Computed values

- CaScCu2Al2 [P-3m1, #164]: PBEsol (remark: without LO-TO splitting) highest-frequency Γ mode without LO–TO splitting 322 cm-1
- Sc3CoAu2 [P4/mmm]: PBEsol (remark: without LO-TO splitting) highest-frequency Γ mode without LO–TO splitting 275 cm-1
- TiPtSi [P63mc]: PBEsol (remark: without LO-TO splitting) highest-frequency Γ mode without LO–TO splitting 344 cm-1
- GaAl3N4 [R-3m, #166], +1.5% axial strain in the [1-100] direction: PBEsol (remark: without LO-TO splitting) highest-frequency Γ mode without LO–TO splitting 798 cm-1
- Cu2TlAlS4 [I-42m, #121]: PET-OMat-S (machine-learned potential) (remark: without LO-TO splitting) highest-frequency Γ mode without LO–TO splitting 432 cm-1
- CdHgTe2 [P-4m2], at 8 GPa: LDA (remark: without LO-TO splitting) highest-frequency Γ mode without LO–TO splitting 197 cm-1
- Nb2MoRu9 [P-3m1, #164]: PET-MAD-S 1.6 (machine-learned potential) (remark: without LO-TO splitting) highest-frequency Γ mode without LO–TO splitting 226 cm-1
- Ag2InGaO4 [Pmma, #51]: PBEsol (remark: without LO-TO splitting) highest-frequency Γ mode without LO–TO splitting 658 cm-1
- GaN [P42/mnm]: PBEsol (remark: without LO-TO splitting) highest-frequency Γ mode without LO–TO splitting 729 cm-1; vs observed: GaN (F-43m): highest zone-centre phonon 552 cm⁻¹
- TiPd6In [P4/mmm, #123]: PBEsol (remark: without LO-TO splitting) highest-frequency Γ mode without LO–TO splitting 224 cm-1
- Y5SbP4 [Immm, #71]: PBEsol (remark: without LO-TO splitting) highest-frequency Γ mode without LO–TO splitting 302 cm-1
- Y2Ni2Al [Immm], on the lattice of Er2Ni2Al: SevenNet-l3i5 (machine-learned potential) (remark: without LO-TO splitting) highest-frequency Γ mode without LO–TO splitting 293 cm-1
- HfAl5 [Cmmm, #65]: PBEsol (remark: without LO-TO splitting) highest-frequency Γ mode without LO–TO splitting 323 cm-1
- Cs2Al2As2S [C2/m], at 8 GPa: HSE06 (remark: without LO-TO splitting) highest-frequency Γ mode without LO–TO splitting 502 cm-1
- YScAu2Ge2 [P3m1, #156], (0001) biaxial strain, ε = +1.6%: PBEsol (remark: without LO-TO splitting) highest-frequency Γ mode without LO–TO splitting 232 cm-1
- Cd4BeTe5 [R3m], +2% uniaxial strain along [0001], other dimensions held: r2SCAN (remark: without LO-TO splitting) highest-frequency Γ mode without LO–TO splitting 447 cm-1
- Ti2Pt2NiCuAl2 [P-4m2, #115], at 10 GPa: PET-OMat-S (machine-learned potential) (remark: without LO-TO splitting) highest-frequency Γ mode without LO–TO splitting 349 cm-1
- PNO2F6 [Cmmm, #65]: HSE06+D3 (remark: without LO-TO splitting) highest-frequency Γ mode without LO–TO splitting 2604 cm-1
- TiSi2C3 [I-4m2, #119]: MACE-MPA-0+D3(BJ) (machine-learned potential) (remark: without LO-TO splitting) highest-frequency Γ mode without LO–TO splitting 676 cm-1
- Sr2Bi2O7 [Imma, #74]: CHGNet 0.3.0 (machine-learned potential) (remark: without LO-TO splitting) highest-frequency Γ mode without LO–TO splitting 580 cm-1
- Cu2SiSe3 [Imm2, #44], at 2 GPa: PET-OMat-S (machine-learned potential) (remark: without LO-TO splitting) highest-frequency Γ mode without LO–TO splitting 420 cm-1
- La3RuZn2 [P4/mmm, #123]: r2SCAN (remark: without LO-TO splitting) highest-frequency Γ mode without LO–TO splitting 129 cm-1
- Ca2Y2AgAuSe2Te4 [Amm2, #38], using the Sr2Y2AgAuSe2Te4 cell parameters: r2SCAN (remark: without LO-TO splitting) highest-frequency Γ mode without LO–TO splitting 170 cm-1
- LiMgLaPd2 [I-4m2, #119], -0.8% axial strain in the [100] direction: HSE06 (remark: without LO-TO splitting) highest-frequency Γ mode without LO–TO splitting 373 cm-1
- In2B2P3As [P-4m2, #115]: PET-OMAD-S (machine-learned potential) (remark: without LO-TO splitting) highest-frequency Γ mode without LO–TO splitting 661 cm-1
- Rh4Sn3Pb5 [P-43m, #215], +2.4% axial strain in the [110] direction: r2SCAN (remark: without LO-TO splitting) highest-frequency Γ mode without LO–TO splitting 155 cm-1
- Ti2Mo2S5Te3 [P3m1, #156]: r2SCAN+D3(BJ) (remark: without LO-TO splitting) highest-frequency Γ mode without LO–TO splitting 434 cm-1
- In2Ga2PAs3 [R3m, #160], at 1 GPa: PBEsol (remark: without LO-TO splitting) highest-frequency Γ mode without LO–TO splitting 324 cm-1
- BiTe3 [P4/mmm]: N12 (remark: without LO-TO splitting) highest-frequency Γ mode without LO–TO splitting 131 cm-1
- AgNiGaAl [P4mm, #99]: PBEsol (remark: without LO-TO splitting) highest-frequency Γ mode without LO–TO splitting 295 cm-1
- SiAsS [P-1, #2], -1.2% axial strain in the [100] direction: rev-vdW-DF2 (remark: without LO-TO splitting) highest-frequency Γ mode without LO–TO splitting 520 cm-1
- NaAgO2 [C2/c, #15]: r2SCAN (remark: without LO-TO splitting) highest-frequency Γ mode without LO–TO splitting 587 cm-1